We ran DFT (r2SCAN) on Se substituting for S (8-fold site) in RbCu4S3 (P4/mmm) (1 in 12) (remark: doubtful) and found that its electronic density of states near the Fermi level (within about 0.4 eV) is 0.404 states/eV per atom.

We ran DFT (PBE) on the (010) facet of Cd4SSe3 (Cm) (6.5 Å film) and found that its CBM depth below vacuum is 4.13 eV.

We ran DFT (PBE) on a (311) surface slab of Sr (about 8 Å thick) and found that its workfunction is 2.48 eV.

We ran DFT (r2SCAN) on the (100) facet of FePd2Ni4 (C2/m) (12.7 Å film) and found that its electronic density of states near the Fermi level (within about 0.2 eV) is 0.963 states/eV per atom, its degree of spin polarisation around E_F is -69.78 % and its maximum site-projected spin moment is 3.216 μB.

When a 2D sheet of TiPt2S2Se4 (Cm) (1 layer) is calculated with rev-vdW-DF2 (remark: doubtful), the CBM depth below vacuum is 5.02 eV.

We ran DFT (PBE) on Ti8Mn4Be3Os (Pm-3m) and found that its cell parameter a is 5.979 angstrom.

When a Co_Cu center in Cu2O (Pn-3m) (1 in 16) is calculated with DFT (PBE), the total spin magnetic moment of the cell is 2 μB and the maximum site-projected spin moment is 1.875 μB.

We ran DFT (PBEsol) on Sn6Ge8Si3C3 (Pm) and found that its ΔH_mix relative to Sn3Ge4Si3 (R3m) and Sn3Ge4C3 (R3m) is 39.99 meV atom⁻¹.

When a 2D sheet of WMo3S8 (Cm) (2 layers) is calculated with HSE06@PBE, the E_vac − E_VBM is 5.57 eV.

When a Si_i⁰ center in hexagonal diamond Si (36-atom cell, from the pure elements) is calculated with DFT (LDA) (remark: doubtful: it includes the strain energy of another functional's geometry), the formation energy is 3.11 eV.

In experiments on NaO3Br (P213), the volume is 15.09 Å³/atom (diffraction). We ran DFT (PBEsol) on NaO3Br (P213) and found that its mean atomic volume is 14.9 A^3/atom.

We ran DFT (LDA) on a 2D sheet of HfTaTe4 (P2/m) (1 layer) (remark: doubtful: it includes the strain energy of another functional's geometry) and found that its formation energy from the elements is -0.47 eV per atom.

We ran LAK on a 2D sheet of In4TeSe2S (remark: doubtful) and found that its E_vac − E_VBM is 6.19 eV.

We ran PBE+D3 on a Sn_In center (site 2 of 2) in KNa3In2Al2 (P-4m2) (1 in 8) and found that its electronic density of states near the Fermi level (within about 0.4 eV) is 0.240 states/eV per atom.

In experiments on AgGaSe2 (I-42d), the band gap is 1.83 eV. When chalcopyrite AgGaSe2 (I-42d) is calculated with HSE06@PBE, the theoretical minimum direct band gap is 1.123 eV.

When the (001) surface of ZnSnO3 (C2/m) (11.8 Å film) is calculated with DFT (r2SCAN), the specific surface energy is 0.79 J m⁻².

When undoped S (orthorhombic, Fddd) is measured, the band gap is 2.6 eV. We ran DFT (PBE) on a F_i⁰ center in S (P3121) (24-atom cell) and found that its theoretical largest E_g near the Fermi energy is 1.747 eV and its theoretical ε(lowest unoccupied) − ε(highest occupied) is 0.000 eV.

We ran PBE0@PBE on Zn2SnSiO6 (P21/c) and found that its theoretical largest E_g near the Fermi energy is 4.759 eV and its theoretical ε(lowest unoccupied) − ε(highest occupied) is 4.759 eV.

When a 2D sheet of VCrCl6 is calculated with DFT (PBEsol) (remark: doubtful: the cell and its end members may not have kept one structure), the E_mix (reference: CrCl3 and VCl3 sheets of the same type) is 14.03 meV atom⁻¹.

When the (100) facet of CuSe2 (Pnnm) (5.0 Å film) is calculated with DFT (PBEsol), the workfunction is 5.09 eV.

When the (110) surface of Fe2CoNi (P4/mmm) (6.0 Å film) is calculated with DFT (LDA), the average nearest-neighbor distance is 2.354 angstrom, the distance between the top and bottom atomic planes of the slab is 4.082 angstrom and the shortest interatomic distance is 2.305 angstrom.

We ran DFT (PBEsol) on the (100) surface of Ga3PAs2 (Imm2) (5.9 Å film) and found that its E_vac − E_VBM is 5.12 eV.

We ran DFT (r2SCAN) on WMo2Si6 (C222) and found that its mean atomic volume is 13.3 A^3/atom.

When the (100) facet of YScPb (I4/mmm) (6.7 Å film) is calculated with DFT (r2SCAN), the electronic density of states near the Fermi level (within about 0.2 eV) is 1.239 states/eV per atom.

We ran PET-OMAD-S (machine-learned potential) on the (100) facet of NbAs (I41md) (6.9 Å film) and found that its specific surface energy is 2.30 J m⁻².

We ran PET-MAD-S 1.6 (machine-learned potential) on Pt2BiSn (P-6m2) and found that its mean atomic volume is 21.6 A^3/atom.

We ran r2SCAN+D3(BJ)-ATM on the (100) facet of rutile-type MgH2 (15.6 Å film) and found that its CBM depth below vacuum is 2.48 eV.

When a Na_Li center (3-fold site) in Li2HfWO6 (R3) (1 in 8) is calculated with DFT (PBE), the substitution energy E_sub is 0.77 eV.

When a Sb_Sn center (next to 6 Se) in TiSn3S4Se4 (P3m1) (1 in 9) is calculated with DFT (LDA) (remark: doubtful: it includes the strain energy of another functional's geometry), the substitution energy E_sub is 0.69 eV.

We ran DFT (PBE) on the (110) facet of Li2PtSb (F-43m) (4.5 Å film) and found that its average nearest-neighbor distance is 2.594 angstrom, its distance between the top and bottom atomic planes of the slab is 2.640 angstrom and its shortest interatomic distance is 2.554 angstrom.

We ran DFT (PBEsol) on a (110) surface slab of NiFe (about 9 Å thick ({100} on the underlying cubic axes)) and found that its electronic density of states near the Fermi level (within about 0.2 eV) is 0.916 states/eV per atom, its degree of spin polarisation around E_F is -53.21 % and its maximum site-projected spin moment is 2.914 μB.

We ran DFT (r2SCAN) on a neutral Ru vacancy in FeSi-type RuSi (P213) (32-atom cell, Si-rich) (remark: doubtful: it includes the strain energy of another functional's geometry) and found that its formation energy is 0.28 eV.